Simulation summary

Compound & Space group & System & Functional & Remark & Result & experiment \\
\hline
FeBr₂ & - & 2D sheet, bilayer, 0° twist, Br atop Br & rev-vdW-DF2 & - & vacuum work function 5.41 eV & - \\
Be2YNbSiGe & P3m1 & 1 + 1 superlattice & WC & - & calculated energy gap 0.00 eV & - \\
TaS₂ & - & 2D sheet, 2L, θ = 180°, S-over-hollow registry & DFT (r2SCAN) & - & vacuum work function 6.08 eV & - \\
InGaSe₂ & - & 2D sheet & DFT (LDA) & doubtful & conduction band minimum below the vacuum level 4.83 eV & - \\
CrNi3 & Pmmn & - & DFT-PBE & not the ground state & formation energy 0.00 eV atom⁻¹ & - \\
V6NiSi & Pm-3 & 1 + 1 superlattice & MACE-MPA-0 (machine-learned potential) & - & formation energy -0.30 eV atom⁻¹ & - \\
ScInO₃ & P3m1 & superlattice with 1/1 periodicity & DFT-PBEsol & - & m_e* 0.34 m₀ & - \\
NiPd & P-3m1 & superlattice with 2/2 periodicity & DFT-PBE & - & density of states N(E) averaged over approximately E_F ± 0.4 eV 1.628 states/eV per atom; electron spin polarization in an energy window around E_F -60.37 %; maximum spin magnetic moment on a single atom 0.808 Bohr magnetons & - \\
wurtzite MgSe & P6₃mc & - & BLYP+D3 & - & m_e* 0.20 m₀ & - \\
Be4CuCd & F-43m & - & DFT-PBEsol & doubtful & density of states N(E) averaged over approximately E_F ± 0.4 eV 0.157 states/eV per atom & - \\
YScN₂ & R-3m & - & DFT (LDA) & - & formation energy -2.16 eV atom⁻¹ & - \\
Rb₂Au₆P₂IBr & P3m1 & superlattice with 2/2 periodicity & SevenNet-l3i5 (machine-learned potential) & - & formation energy -0.37 eV atom⁻¹ & - \\
Bi₂Se₃ & - & 2D sheet & PBE+D3(BJ) & - & formation energy -0.32 eV atom⁻¹ & - \\
NiSO & - & 2D sheet, 180°-twisted bilayer, O-on-S stacking & rev-vdW-DF2 & doubtful & vacuum work function 5.63 eV & - \\
MoSe2 & - & sheet, two layers, turned 180°, Se over Se & DFT (LDA) & - & valence band maximum below the vacuum level 5.40 eV & - \\
GeSSe & - & 2D sheet & DFT (LDA) & - & formation energy -0.20 eV atom⁻¹ & - \\
WSeTe & - & 2D sheet, 180°-twisted bilayer, Te-on-Se stacking & HSE06@PBE & doubtful & valence band maximum below the vacuum level 5.44 eV & - \\
PbZrO₃ & P4mm & - & DFT-PBEsol & - & cell volume per atom 14.4 Å³ per atom & PbZrO3 (Pbam): volume 14.25 Å³/atom (300 K, diffraction) \\
PtPdTe₂Se₂ & P2/m & superlattice with 1/1 periodicity & PBE+D3(BJ) & - & cell volume per atom 21.9 Å³ per atom & - \\
Ni₄SbPAs₂ & Pmm2 & superlattice with 2/2 periodicity & DFT-PBE & doubtful: it includes the strain energy of another functional's geometry & formation energy -0.27 eV atom⁻¹ & - \\
SnSb & P6/mmm & superlattice with 3/3 periodicity & DFT-PBEsol & - & cell volume per atom 27.4 Å³ per atom & SnSb (Fm-3m): volume 28.79 Å³/atom (diffraction) \\
CoPtPdNi & Pmmm & - & vdW-DF2 & doubtful: it includes the strain energy of another functional's geometry & formation energy 0.16 eV atom⁻¹ & - \\
Hf₃ZrSiCN₂ & P1 & superlattice with 2/2 periodicity & PET-MAD-S 1.6 (machine-learned potential) & - & bulk modulus B_0 162 GPa & - \\
GaSe & - & 2D sheet & DFT (LDA) & - & conduction band minimum below the vacuum level 3.92 eV & - \\